Within r2SCAN meta-GGA, gadolinium titanate pyrochlore is found to have a cell volume per atom of 12.0 A^3/atom.
Within r2SCAN meta-GGA, yttrium thiophosphate (I4_1/acd, No. 142) is found to have a cell volume per atom of 22.9 A^3/atom. In the lab, it shows a volume of 22.47 Å³/atom (diffraction).